| Formula | Space group | System | Theory | Remark | Result | observed |
|---|---|---|---|---|---|---|
| TiSi2C3 | P3m1 | -2% uniaxial strain along [0001] | PBEsol | - | volume 11 Å³/atom | - |
| brookite TiO2 | Pbca, #61 | - | r2SCAN0 | - | computed band gap 5.0 eV | band gap = 3.0 eV (brookite) |
| monoclinic Sc5Pd | C2/m, #12 | - | r2SCAN | - | lowest optical phonon at the zone centre (negative if imaginary) 88.05 cm⁻¹ | - |
| tetragonal ZrTiAg2Cu2In2 | P-4m2, #115 | - | vdW-DF3-opt2 | - | volume 17 Å³/atom | - |
| orthorhombic CsAuO | Cmcm, #63 | - | r2SCAN | - | mean electronic relative permittivity 3.458 | - |
| orthorhombic Ti4RhCu | Cmmm, #65 | - | HSE03+SOC | - | computed band gap 0.0 eV | - |
| orthorhombic Sr2Au3Ga | Pmm2, #25 | - | PBEsol | - | density 9.420 g/cm³; mean distance to the nearest neighbour 2.815 Å; lattice constant a 4.041 Å; lattice constant b 4.572 Å; lattice constant c 7.974 Å; mean distance from the Sr site to its 12 nearest neighbours 3.335 Å | - |
| skippenite (Bi2Se2Te) | - | +0.75% (0001) biaxial strain | LDA | without LO-TO splitting | highest zone-center phonon 165 cm-1 | unstrained Bi2Se2Te (rhombohedral tetradymite-type, R-3m): highest zone-centre phonon = 159 cm⁻¹ (300 K, polarised micro-Raman) |
| NiGa2Al6 | P-62m | - | r2SCAN | - | formation energy -0.2 eV/atom | - |
| monoclinic PbSn2ZnS4 | Cm, #8 | +1.5% (100) biaxial strain | r2SCAN | - | lowest optical phonon at the zone centre (negative if imaginary) 43.46 cm⁻¹; mean electronic relative permittivity 8.670; long-wavelength refractive index (mean over directions) 2.945 | - |
| InGa5P3Sb3 | P3m1 | -2% biaxial strain in the (11-20) plane | r2SCAN | - | lattice constant a 4.079 Å; lattice constant c 20.21 Å; density 5.170 g/cm³; mean distance to the nearest neighbour 2.459 Å; shortest distance from Ga to its first shell of neighbours 2.343 Å; longest distance from Ga to its first shell of neighbours 2.622 Å | - |
| tetragonal Y2Sc2CAs2 | I4/mmm, #139 | keeping the Y2Sc2CSb2 lattice | r2SCAN | - | mean distance to the nearest neighbour 2.573 Å; mean distance from the As site to its 9 nearest neighbours 3.147 Å | - |
| hexagonal CsScTe2 | P63/mmc, #194 | - | r2SCAN | - | density 4.953 g/cm³; mean distance to the nearest neighbour 3.179 Å; lattice constant a 4.356 Å; lattice constant c 17.67 Å; mean distance from the Sc site to its 6 nearest neighbours 2.979 Å | - |
| rock-salt TaC | Fm-3m | - | PBEsol | without LO-TO splitting | highest zone-center phonon 563 cm-1 | - |
| TiNbSnC | P63mc | on the lattice of TiNbGaC | PBEsol | - | resistivity at 300 K 16 μΩ cm | - |
| vacancy-ordered double perovskite Rb2WCl6 | - | - | r2SCAN+SOC | - | computed band gap 0.0 eV | - |
| TiTaMnPt | F-43m | - | r2SCAN | - | formation energy -0.3 eV/atom | - |
| monoclinic Cd2Zr3O8 | C2/m, #12 | uniaxial ε_[001] = -2.4%, ε_⊥ = 0 | HSE06+BSE | - | refractive index at 589 nm with excitons 2.173 | - |
| 3R-MoSSe | R3m, #160 | -1.5% (0001) biaxial strain | evGW0@PBEsol | doubtful: the step to a band edge, which was taken from another method's bands, may not hold here | computed band gap 1.3 eV | MoSSe (P3m1): optical gap = 1.78 eV (film, 1 layer, 0 K, photoluminescence of the neutral exciton) |
| Ra2AsI | R-3m | -1% uniaxial strain along [11-20] | PBEsol | - | lowest optical phonon at the zone centre (negative if imaginary) 50.08 cm⁻¹ | - |
| TiCo2Pt | P4/mmm | -2.25% biaxial strain in the (001) plane, other dimensions held | LDA (VWN) | - | magnetic moment 0.0 μB/atom | - |
| tetragonal YGaAl2N4 | P-42m, #111 | - | LDA | - | hole mass (harmonic mean over directions) 1.644 m_e | - |
| trigonal Cs2PdF6 | P-3m1, #164 | at a pressure of 20 GPa | PBEsol | - | lowest optical phonon at the zone centre (negative if imaginary) 100.7 cm⁻¹; mean electronic relative permittivity 3.689; long-wavelength refractive index (mean over directions) 1.921; birefringence (extraordinary less ordinary index) 0.009 | - |
| tetragonal Ba2Zn2PSbF2 | P4mm, #99 | - | PBEsol | - | volume 21 Å³/atom | - |
| KAlGeO4 | I-4 | on the lattice of KAlSiO4 | r2SCAN | - | static dielectric constant 5 | - |
| orthorhombic CdPbGeO4 | Pmc21, #26 | - | r2SCAN | - | lowest optical phonon at the zone centre (negative if imaginary) 62.84 cm⁻¹ | - |
| InLaPt4 | F-43m | - | r2SCAN | - | volume 19 Å³/atom | - |
| Heusler TiCo2Ga | - | +3% (001) biaxial strain | r2SCAN-L | - | volume 13 Å³/atom | unstrained TiCo2Ga (Fm-3m): volume = 12.50 Å³/atom (diffraction) |
| orthorhombic Sr2BeSb2 | Cmc21, #36 | - | PBEsol | without LO-TO splitting | highest zone-center phonon 481 cm-1 | - |
| TaNb2Mo3 | Cmmm | - | PBEsol | - | lowest optical phonon at the zone centre (negative if imaginary) 64.70 cm⁻¹; electron-phonon coupling constant λ 0.307; electrons' mean free path at 300 K 13.74 nm | - |
| rhombohedral InGa5ScN7 | R3m, #160 | - | HSE06 | - | formation energy -0.6 eV/atom | - |
| Cd5OS4 | I-4m2 | - | LDA | - | computed smallest direct gap 0.598 eV | - |